Computed values

We ran DFT-HSE06 on SnNaP in P6₃mc and found that its calculated band gap is 1.04 eV. Experiment gives it an optical gap of 0.95 eV (from a Tauc plot for an indirect gap, at an unstated temperature, by diffuse reflectance).

We ran DFT-HSE06 on NaOH in P4/nmm and found that its calculated band gap is 5.33 eV.

When Ca3PbSe3S in Pm-3m is calculated with G0W0 with spin-orbit coupling, the calculated band gap is 0.71 eV.

When La₄Si₃O₁₂ in I4̄3d is calculated with DFT-HSE06, the calculated band gap is 6.41 eV.

We ran DD-r2SCANH on Ca₃B₂N₄ in Pm3̄m and found that its calculated band gap is 4.15 eV.

When Ta₂Sr₂Rb₃Cs₂O₈F₃ in C2 is calculated with DFT-HSE06, the calculated band gap is 5.06 eV.

We ran r2SCAN+U on Mo₂Cs₃O₈ in C2/c and found that its calculated band gap is 1.68 eV.

When Bi₂O₃ in P1̄ is calculated with r2SCAN+D4, the calculated band gap is 2.32 eV. Experimentally, Bi2O3 (phase not stated) has a band gap of 2.8 eV (n-type electrode).

We ran DFT-r2SCAN on HfLu₂O₅ in Pnma and found that its calculated band gap is 3.78 eV.

When AlZn₂PN₄ in I4̄ is calculated with DFT-r2SCAN, the calculated band gap is 3.44 eV.

We ran DFT-HSE06 on AlBiB₂O₆ in C2/c and found that its calculated band gap is 4.79 eV.

We ran DFT-r2SCAN on Ba8Ta7O24 in P-3m1 and found that its calculated band gap is 0.00 eV.

We ran DFT-r2SCAN on Ga₆PtRb in P4/mmm and found that its calculated band gap is 0.00 eV.

When MoSb2O8 in P2/c is calculated with DFT-HSE06, the calculated band gap is 3.32 eV.

When La2RuSi3 in P6/mmm is calculated with DFT-r2SCAN, the calculated band gap is 0.00 eV.

We ran DFT-HSE06 on BSCl in P321 and found that its calculated band gap is 3.70 eV.

We ran DFT-HSE06 on ReTeS in F4̄3m and found that its calculated band gap is 0.60 eV.

When NbSb₃O₈ in P1̄ is calculated with G0W0 with spin-orbit coupling, the calculated band gap is 3.53 eV.

When Mn₁₆BeSr₇F₄₈ in P31m is calculated with DFT-HSE06, the calculated band gap is 4.52 eV.

We ran r2SCANh on Ag₂₄OS₇Br₈ in P1̄ and found that its calculated band gap is 1.09 eV.

When Cu4TiS4 in P-43m is calculated with DFT-HSE06, the calculated band gap is 2.52 eV.

We ran G0W0 with spin-orbit coupling on Cd₂Cs₂O₃ in P2₁/c and found that its calculated band gap is 2.33 eV.

We ran DD-RSH-CAM with spin-orbit coupling on GeSi in R3̄m and found that its calculated band gap is 0.68 eV. When Si0.5Ge0.5 (alloy, amorphous) is measured, the optical gap is 1.43 eV (film, hydrogenated a-Si,Ge:H, about 50 at.% Ge, magnetron sputtered, Tauc plot).

We ran DFT-HSE06 on TaFeO₄ in P4̄2₁m and found that its calculated band gap is 3.63 eV.